First-principles data

- tetragonal Ir3Si in I4/mcm, (101) surface, 4.4 Å thick layer: r2SCAN meta-GGA nearest-neighbor distance averaged over all atoms 2.397 Å, film thickness (nucleus to nucleus) 2.380 Å, minimum nearest-neighbour distance 2.372 Å
- Hf3TiS5Se3 in Cm, sheet, 1 layer: rVV10 conduction-band effective mass 0.55 m₀
- MgTi2C in R-3m, N substituting for C, 1 in 7: HSE06 hybrid DFT substitutional energy -1.7 eV
- NiPd2, thin (001)-oriented layer, ~12 Å thick ({110} of the parent cubic lattice), outermost Pd replaced by Pt: DFT-LDA electronic density of states near the Fermi level (within about 0.2 eV) 1.820 states/eV per atom, spin polarisation near the Fermi level -59.31 %, largest on-site spin moment 0.862 μ_B
- tetragonal Ca2InPd in P4/mmm, neutral H interstitial defect, 32-atom host supercell, chemical potentials taken from the elemental phases: r2SCAN meta-GGA defect formation enthalpy ΔH_f -0.4 eV
- monoclinic Fe3Ni2Pd4 in C2/m: SevenNet-0 (machine-learned potential) bulk modulus B_0 156 GPa
- Ga4NP2Sb in P3m1, (11-20) surface, 3.8 Å film: HSE06 hybrid DFT computed minimum direct band gap 2.678 eV
- tetragonal Sb2U in P4/nmm: TASK electronic density of states near the Fermi level (within about 0.4 eV) 1.156 states/eV per atom, largest on-site spin moment 2.210 μ_B; vs observed: ordered moment 1.9 μB (single crystal, for U, elastic neutron scattering)
- monoclinic P6Sc5Zr in C2/m, neutral P-site vacancy (site 2 of 2), supercell size: 36 atoms: HSE06 hybrid DFT electronic density of states near the Fermi level (within about 0.4 eV) 0.212 states/eV per atom
- chalcopyrite GaLiSe2: WC (remark: doubtful: it includes the strain energy of another functional's geometry) enthalpy of formation -0.9 eV atom⁻¹
- hexagonal AuKTe in P63/mmc, As substituting for Te, 1-in-8 replacement: r²SCAN+D4 (remark: doubtful) net spin magnetisation per cell 0.201 μ_B, largest on-site spin moment 0.022 μ_B
- cubic AlCoFeNi in F-43m, Ru substituting for Co, 1-in-8 replacement: DFT-LDA (remark: doubtful: it includes the strain energy of another functional's geometry) substitutional energy 0.3 eV
- NbRuAu in Cmcm, (100) surface, 9.2 Å film: MS-B86bl electronic density of states near the Fermi level (within about 0.2 eV) 0.791 states/eV per atom
- tetragonal InSc2Zr in I4/mmm: DFT-LDA electronic density of states near the Fermi level (within about 0.2 eV) 1.345 states/eV per atom, Fermi-surface average of v_F 2.203 10⁵ m/s
- Sn2PtS6 in C2/m, sheet, 2 layers: DFT-LDA IP 6.5 eV
- YSc2N3 in P21/m: MACE-MPA-0 (machine-learned potential) enthalpy of formation -1.8 eV atom⁻¹
- orthorhombic PdSe2 in Pbca, Lu substituting for Pd, 1-in-8 replacement: HSE06 hybrid DFT computed gap between the highest occupied and lowest unoccupied levels 0.000 eV
- triclinic AlAs3In5P3 in P1, neutral P-site vacancy (site 3 of 3), 24-atom host supercell, chemical potentials taken from the elemental phases: HSE06 hybrid DFT (remark: doubtful: it includes the strain energy of another functional's geometry) defect formation enthalpy ΔH_f 3.1 eV
- tetragonal ordered Hf0.2Zr0.8N in I4/mmm, Nb substituting for Zr (site 2 of 2), dopant: Nb, 25%: r2SCAN meta-GGA (remark: doubtful: the average over energy may be far from the value at the Fermi level itself, and can even change the other way) electronic density of states near the Fermi level (within about 0.4 eV) 0.318 states/eV per atom
- TiMnFeCo in F-43m, (110) surface, 6.1 Å film: vdW-DF-C09 (remark: doubtful) electronic density of states near the Fermi level (within about 0.2 eV) 1.143 states/eV per atom, spin polarisation near the Fermi level -30.51 %, largest on-site spin moment 3.223 μ_B
- YGaN2 in P3121: HSE06 hybrid DFT average volume per atom 14 Å³ per atom
- RaZnPF in P4/nmm, (100) surface, 8.3 Å film: PET-MAD-S 1.6 (machine-learned potential) surface energy γ 0.6 J/m2
- orthorhombic Ce2Si7 in Cmmm, (110) surface, 22.8 Å thick layer: r²SCAN+SOC electronic density of states near the Fermi level (within about 0.2 eV) 0.827 states/eV per atom
- orthorhombic SSeTeZn3 in Imm2, I substituting for Se, 1-in-5 replacement: r2SCAN meta-GGA substitutional energy 2.2 eV
- monoclinic Hf4In2N7Sc in C2/m, Ge substituting for In, 1-in-4 replacement: DFT-LDA electronic density of states near the Fermi level (within about 0.4 eV) 0.181 states/eV per atom
- orthorhombic ordered W0.75Mo0.25C in Imm2: r²SCAN+SOC (remark: doubtful: it includes the strain energy of another functional's geometry) enthalpy of formation -0.2 eV atom⁻¹
- orthorhombic B2LaRu2 in Fddd, (010) surface, 4.5 Å thick layer: r2SCAN meta-GGA electron work function 3.5 eV
- orthorhombic CGeSi2 in Pmc21, neutral Si-site vacancy (site 2 of 4), supercell size: 32 atoms: r2SCAN meta-GGA maximum host-atom displacement 0.488 Å
- orthorhombic Mo3TaW4 in Pmmm, neutral W-site vacancy (next to 4 Mo and 4 Ta), supercell size: 32 atoms: HSE12s electronic density of states near the Fermi level (within about 0.4 eV) 0.405 states/eV per atom
- orthorhombic Al5SrZn2 in Immm, (010) surface, 14.6 Å thick layer: r²SCAN+SOC electron work function 4.0 eV
- monoclinic ordered Mg0.5Zn0.5SiSbAs in C2: DFT-LDA enthalpy of formation 0.0 eV atom⁻¹
- tetragonal AuIn4Ti5 in P4/mmm: r2SCAN meta-GGA electronic density of states near the Fermi level (within about 0.4 eV) 0.834 states/eV per atom